Calculated properties

hexagonal SnCuHf (No. 186), under uniaxial strain of -1% in the [1$\bar{1}$00] direction; r²SCAN; volume 18.3 Å³/atom
rhombohedral Cd$_{3}$Mg$_{2}$S$_{3}$Te$_{2}$ (No. 160), under uniaxial strain of -1.6% in the [11$\bar{2}$0] direction; r²SCAN; volume 28.0 Å³/atom
tetragonal ZnHgMg$_{2}$Te$_{4}$ (No. 121); MACE-MPA-0 (machine-learned potential); volume 34.0 Å³/atom
vacancy-ordered double perovskite TiCs$_{2}$Cl$_{6}$; r²SCAN+D3(BJ); volume 29.5 Å³/atom [experiment: volume = 29.64 Å³/atom (diffraction)]
MnAlGe (I4mm); r²SCAN; volume 12.8 Å³/atom [experiment: MnAlGe (P4/nmm): volume = 15.15 Å³/atom (diffraction)]
tetragonal AuPd$_{3}$ (No. 139); optB88-vdW; volume 15.9 Å³/atom
NiAs-type AlP (No. 194), P = 4 GPa; LDA; volume 15.1 Å³/atom
tetragonal NiCoIr$_{10}$ (No. 139); PET-OMat-S (machine-learned potential); volume 13.9 Å³/atom
B5P3AsSb (R3m); PBEsol; volume 13.2 Å³/atom
cubic VZr$_{3}$O (No. 221); PBEsol+U; volume 17.0 Å³/atom
cubic AgNiTe (No. 216); PET-OMat-S (machine-learned potential); volume 19.4 Å³/atom
monoclinic CdAgCuSiS$_{2}$Te$_{2}$ (No. 5); N12; volume 24.5 Å³/atom